With DFT (PBEsol), we obtain for Ca3Y2LuRh6 (Cmmm) a N(E) within ~0.4 eV of E_F of 0.394 states/eV per atom, a Voigt–Reuss–Hill shear modulus of 40.50 GPa, a polycrystalline Young's modulus (Hill) of 106.2 GPa, a highest Γ-point phonon frequency of the simulation cell of 246.9 cm⁻¹, a mixing energy relative to CaYRh2 and CaLuRh2 in the P4/mmm structure of 1.194 meV atom⁻¹ and a Poisson's ratio (Hill) of 0.311.

Calculations on V3Mo2 (R-3m) (-0.75% uniaxial deformation along [0001]) with HSE06 hybrid DFT yield a mean atomic volume of 13.9 Å³ per atom.

Calculations on PbGe4S2Se3 (R3m) with r2SCAN meta-GGA yield a mean atomic volume of 23.7 Å³ per atom.

With SevenNet-l3i5 (machine-learned potential), we obtain for ZrPtZn (Cmcm) a Voigt–Reuss–Hill shear modulus of 31.94 GPa, a polycrystalline Young's modulus (Hill) of 88.58 GPa, a Poisson's ratio (Hill) of 0.386, a v_L (polycrystal) of 3.972 km/s, a polycrystalline transverse sound velocity of 1.709 km/s and a Debye temperature derived from elastic moduli of 220.2 K.

Calculations on ordered Ta1.5Nb0.5W (Cmm2) with DFT (PBEsol) yield a N(E) within ~0.2 eV of E_F of 0.922 states/eV per atom, a Voigt–Reuss–Hill shear modulus of 81.20 GPa, a polycrystalline Young's modulus (Hill) of 218.2 GPa, a direction-averaged Drude plasma frequency of 7.272 eV, a ⟨ρλ⟩ (orientational average) of 6.069 10⁻¹⁶ Ω m² and a Poisson's ratio (Hill) of 0.344.

With PET-OMat-S+D3(BJ) (machine-learned potential), we obtain for Sc2YAl2N5 (R3m) ((0001) in-plane biaxial strain of -1.5%) a mean atomic volume of 10.4 Å³ per atom.

With DFT (PBEsol), we obtain for RuCoNiAl3 (P4mm) a room-temperature resistivity of 9.8 uOhm cm.

Calculations on PbCd4Se5 (I-4) with PET-OMAD-S (machine-learned potential) (remark: without LO-TO splitting) yield a top zone-centre optical mode of 185 cm⁻¹.

With r²SCAN+SOC, we obtain for YZr2N3 (P-3m1) a N(E) within ~0.2 eV of E_F of 0.262 states/eV per atom.

Calculations on CaCoAlSi2 (I-4m2) with DFT-LDA (remark: doubtful: it includes the strain energy of another functional's geometry) yield an E_form of -0.51 eV/atom.

With r²SCAN+D3(BJ), we obtain for InS (R3m) ((0001) in-plane biaxial strain of -2.4%) a mean atomic volume of 25.6 Å³ per atom. Measurements on unstrained InS (Pnnm) find a volume of 23.29 Å³/atom (diffraction).

Calculations on ZrTa3Ge4Te4 (I4mm) with r2SCAN meta-GGA yield a N(E) within ~0.4 eV of E_F of 0.389 states/eV per atom.

With r2SCAN meta-GGA, we obtain for PtF3 (R-3c) (remark: doubtful) a lattice parameter along the a axis of 5.079 Å.

Calculations on Z-phase NbCrN with OFR2 yield a N(E) within ~0.2 eV of E_F of 0.377 states/eV per atom.

With PET-OMat-S (machine-learned potential), we obtain for Ag3Sb (Pmmn) ((010) in-plane biaxial strain of +1.5%) (remark: without LO-TO splitting) a top zone-centre optical mode of 137 cm⁻¹.

With SevenNet-0 (machine-learned potential), we obtain for MnRh2 (C2/m) (remark: not the ground state) a bulk modulus of 174 GPa.

Calculations on Sr2TlTaO6 (Fm-3m) with DD-r²SCANH yield a calculated minimum direct band gap of 5.597 eV.

With DFT (PBEsol), we obtain for CsCl-type PdCu a Poisson's ratio (Hill) of 0.369.

With HSE06 hybrid DFT, we obtain for Mg2NiZn (Fm-3m) a bulk modulus of 72 GPa.

With r²SCAN+D3(BJ)-ATM, we obtain for NaBa2AgBr6 (R3) (under 2 GPa) (remark: doubtful) a mean atomic volume of 29.6 Å³ per atom.

With r2SCAN meta-GGA, we obtain for ZnGa2SnN4 (I-42m) a ρ_calc of 6.368 g/cm³, a mean NN distance of 1.982 Å, a lattice parameter along the a axis of 4.608 Å, a lattice parameter c of 9.324 Å and a ⟨d⟩ from the Sn site to its 4 NNs of 2.060 Å.

With HSE06 hybrid DFT, we obtain for Mg2SnSiP4 (I-4) (remark: without LO-TO splitting) a top zone-centre optical mode of 472 cm⁻¹.

Calculations on YNiGe2 (R-3m) with DFT (PBEsol) yield a room-temperature resistivity of 17.3 uOhm cm.

Calculations on LaMn2AlGaB (P4mm) with r2SCAN meta-GGA (remark: doubtful) yield an E_form of -0.39 eV/atom.